Calculated properties

We ran RPBE on HfZr2N3 (space group P-6m2) (remark: doubtful: it includes the strain energy of another functional's geometry) and found that its heat of formation is -1.51 eV/atom.

When GeSi2O6 (space group C2) is calculated with PBEsol, the mean atomic volume is 13.0 Å^3/atom.

We ran PET-OMAD-S (machine-learned potential) on CsNaCl2 (space group R-3m) and found that its mean atomic volume is 30.3 Å^3/atom.

We ran PBE on MgCo2O4 (space group Pmmn) (-1.2% biaxial strain in the (100) plane) (remark: doubtful) and found that its hole conductivity effective mass (directional harmonic mean) is 3.238 m₀.

We ran PBE+D3 on CuPt-ordered In2PAs and found that its wavenumber of the lowest-lying optical phonon at the Brillouin zone centre (negative if imaginary) is 44.76 cm^-1.

We ran r²SCAN on trigonal barium disilicide (space group P-3m1) and found that its DOS near E_F (about ±0.2 eV) is 0.276 states/eV per atom.

When Ta3SbO10 (space group Pm) is calculated with MACE-MPA-0+D3(BJ) (machine-learned potential), the compression modulus is 193 GPa.

When GeSc2Te4 (space group R-3m) is calculated with r2SCAN+rVV10, the heat of formation is -0.98 eV/atom.

We ran AM05 on Cu3GaN (space group Pm-3m) and found that its heat of formation is 0.23 eV/atom.

When Zr2CoP2 (space group P63/mmc) is calculated with PBE, the heat of formation is -1.23 eV/atom.

We ran PET-OMAD-S (machine-learned potential) on HfZr2NbO8 (space group P-4m2) (-1.5% biaxial strain in the (001) plane) and found that its mean atomic volume is 10.6 Å^3/atom.

We ran rVV10 on boron nitride (BN) (space group P63/mmc) (+2% biaxial strain in the (0001) plane) and found that its elastic strain energy is 22.78 meV atom⁻¹ and its direction-averaged in-plane stress σ_ip (positive for tension) is 18.96 GPa.

We ran PBEsol on SnCdSeTe (space group Cm) and found that its average of the 6 shortest interatomic distances from the Cd site is 2.941 Å.

When Cr2Fe2V2Si5 (space group Ibam) is calculated with PBE, the lattice parameter a is 7.349 Å, the b is 15.19 Å and the c is 4.732 Å.

We ran revPBE+D3(BJ) on In (space group C2/m) and found that its DOS near E_F (about ±0.4 eV) is 0.467 states/eV per atom.

We ran PBE on Ti2SiGe (space group Pmmm) (-1.5% biaxial strain in the (001) plane, other dimensions held) and found that its DOS near E_F (about ±0.2 eV) is 0.577 states/eV per atom.

We ran r²SCAN on KAgBr2 (space group P-3m1) (on the lattice of KAgCl2) and found that its calculated E_g^dir is 3.248 eV.

We ran TPSS on magnesium molybdate (MgMoO4) (space group I41/amd) and found that its calculated E_g^dir is 3.799 eV. Experiment gives MgMoO4 (C2/m) an optical gap of 4.97 eV (the energy at which the edge's Urbach tails converge, from 100 to 500 K, by optical absorption, on a single crystal).

When lithium hexafluoroferrate (Li3FeF6) (space group R-3) is calculated with PBE, the density ρ is 2.906 g/cm3, the mean nearest-neighbor separation is 1.941 Å, the lattice parameter a is 8.603 Å, the c is 10.20 Å and the average of the 6 shortest interatomic distances from the Fe site is 1.955 Å.

We ran LDA on La2ScTa (space group Pmm2) and found that its mean atomic volume is 24.4 Å^3/atom.

When an atomically thin sheet of PbBi2Te4 is calculated with HSEsol, the electron affinity is 4.40 eV.

When ScNbTe4 (space group P-6m2) is calculated with PBE+D3(BJ), the heat of formation is -0.58 eV/atom.

We ran PBEsol on IrAg2CuAl2 (space group P-4m2) (at 4 GPa) and found that its lattice parameter a is 4.328 Å, its c is 5.423 Å, its density ρ is 8.592 g/cm3, its mean nearest-neighbor separation is 2.464 Å, its shortest bond length from Ag to its first coordination sphere is 2.452 Å and its longest Ag–neighbour distance in the first coordination sphere is 2.763 Å.

We ran PBEsol on HfZr3Se8 (space group I-42m) and found that its density ρ is 6.424 g/cm3, its mean nearest-neighbor separation is 2.634 Å, its lattice parameter a is 6.492 Å, its c is 13.30 Å and its average of the 2 shortest interatomic distances from the Se site is 2.667 Å.